Computed values

When CuMoO4 (copper molybdate) (#63) is calculated with PET-OMat-S (machine-learned potential), the volume per atom is 13.5 Å3/atom. In the lab, CuMoO4 (P-1) shows a volume of 12.68 Å³/atom (diffraction).

When CrCoCuIn (#129) is calculated with PBEsol, the enthalpy of formation is 0.22 eV/atom.

When Sr5Bi2OTe (#123) (P = 1.5 GPa) is calculated with PET-OMat-S (machine-learned potential), the volume per atom is 32.8 Å3/atom.

When MgCdZnTe3 (#186) is calculated with PBEsol, the hole effective mass (harmonic mean over directions) is 0.263 m_e, the G_Hill is 14.83 GPa, the isotropic Young's modulus in the Voigt–Reuss–Hill (VRH) scheme is 39.78 GPa, the single-crystal elastic constant C11 is 62.42 GPa and the single-crystal elastic constant C12 is 33.07 GPa.

When Ca2CoNi3P4 (#115) is calculated with PET-OMat-S (machine-learned potential), the volume per atom is 14.5 Å3/atom.

When Sn3As2Se6 (#162) (fixed Sn3Sb2Se6 cell) is calculated with r²SCAN, the electronic density of states near the Fermi level (within about 0.4 eV) is 0.152 states/eV per atom.

When V2Mn4GeSi (P4/mmm) (P4/mmm order with 67% unlike pairs) is calculated with MACE-MPA-0 (machine-learned potential), the energy measured from that of the P4/mmm ordering with an unlike-pair fraction of 100% is 76.25 meV/atom.

When CsLaZnF6 (P312) is calculated with PBEsol+U (remark: doubtful), the hole effective mass (harmonic mean over directions) is 3.286 m_e.

We ran PET-OMat-S (machine-learned potential) on ScGa3C3 (P63/mmc) and found that its enthalpy of formation is 0.08 eV/atom.

We ran WC on Ti2Cu2Co2ZnAl (#115) (fixed Ti2Ir2Co2ZnAl cell) and found that its electronic density of states near the Fermi level (within about 0.2 eV) is 0.966 states/eV per atom.

We ran PBEsol on Rh8Co (#139) (P = 8 GPa) and found that its calculated energy gap is 0.00 eV.

When MnCo4Al5 (#123) (+1.5% strain along the [100] axis, no transverse cell relaxation) is calculated with PBEsol, the total magnetic moment per atom is 0.17 μ_B/atom.

When RbF5 (#141) is calculated with PBEsol, the enthalpy of formation is -0.97 eV/atom.

We ran SevenNet-0+D3(BJ) (machine-learned potential) on TiO2 (titanium dioxide) (#180) (initialized in the P3221 phase) and found that its volume per atom is 19.8 Å3/atom. Measurements on TiO2 (P42/mnm) find a volume of 10.41 Å³/atom (diffraction).

We ran rVV10 on C8H14O4 (#1) (P = 1 GPa) and found that its unit-cell parameter a is 5.503 Å, its cell parameter along the b axis is 5.952 Å, its lattice constant c is 6.432 Å, its ρ is 1.457 g/cm3, its average distance from each atom to its closest neighbor is 1.104 Å and its distance from carbon to the closest atom in its first coordination shell is 1.096 Å.

When Hf2Zr2TiO10 (#160) is calculated with PBEsol, the hole effective mass (harmonic mean over directions) is 0.816 m_e.